| formula | symmetry | system | method | remark | computed minimum direct band gap [eV] | experiment |
|---|---|---|---|---|---|---|
| rutile-type NiF2 | - | - | r²SCAN | doubtful | 3.046 | band gap 9.0 eV |
| ordered In0.5Ga0.5Se | - | sheet, +0.8% uniaxial strain along a shortest lattice vector | HSE06@PBE | - | 2.561 | - |
| Hf3Si3N8 | No. 44 | - | HSE06@PBE | - | 3.361 | - |
| ZnSnO3 | R32 | at 7.5 GPa | HSE06@PBE | - | 3.298 | ZnSnO3 (R-3) at ambient pressure: band gap 3.7 eV (powder, optical absorption) |
| WMoS3Se | - | sheet, +1.6% uniaxial strain in its plane, at right angles to a shortest lattice vector, other dimensions held | GLLB-SC | - | 2.106 | - |
| ScYN2 | No. 156 | - | GW (G0W0 from PBE) | - | 2.849 | - |
| ordered Hf0.5Zr0.5O2 | No. 11 | - | PBE0@PBE | - | 7.056 | - |
| rhombohedral BaTiO3 | - | +2% uniaxial strain along [0001] | PBEsol | - | 3.198 | unstrained BaTiO3 (tetragonal, P4mm): smallest direct gap 3.05 eV (single crystal, 298 K, from k^2 extrapolation, optical absorption edge) |
| CaZn2P2 | P-3m1 | -1% biaxial strain in the (0001) plane | PBEsol0 | - | 2.562 | - |
| YGa4BN6 | No. 156 | - | LDA | - | 1.801 | - |
| HfZrS2Se2 | No. 156 | +2.4% biaxial strain in the (0001) plane, other dimensions held | PBE+D3(BJ) | - | 1.118 | - |
| alpha-GeTe | R3m | +1.5% biaxial strain in the (0001) plane | WC | - | 0.578 | - |
| Ge3SSeTe | No. 156 | -1.5% biaxial strain in the (11-20) plane | LDA | doubtful: the gap is so narrow that the bands may be crossed or inverted | 0.240 | - |
| Mg4Sn2SiGeN8 | No. 1 | - | PBEsol | - | 1.821 | - |
| MgZnSi2O6 | No. 8 | +1.5% biaxial strain in the (100) plane | PBEsol | - | 3.352 | - |
| h-ScN | P63/mmc | - | HSE06 | - | 2.272 | ScN (rock-salt, Fm-3m): smallest direct gap 2.1 eV |
| BaAuTeF | No. 129 | - | HSE03 | - | 1.238 | - |
| B1 CaTe | - | - | HSE06 | - | 3.505 | - |
| NaSnN | No. 186 | -1% uniaxial strain along [0001] | GW (G0W0 from PBE) | - | 1.865 | - |
| ordered Hg0.5Zn0.5Se | No. 186 | on the lattice of HgZnS2 | PBEsol | doubtful: the gap is so narrow that the bands may be crossed or inverted | 0.105 | - |
| GaAlS3 | R-3 | - | PBE+D3(BJ) | - | 1.529 | - |
| Ga2TeSe | - | sheet, +2% biaxial strain in its plane | LDA | - | 1.160 | - |
| In3AlGaAs5 | No. 8 | - | mBJ | - | 1.072 | - |
| MgZnO2 | P3m1 | +3% biaxial strain in the (0001) plane | PBEsol | - | 1.212 | MgZnO2 (alloy, P63mc): band gap 4.5 eV (film) |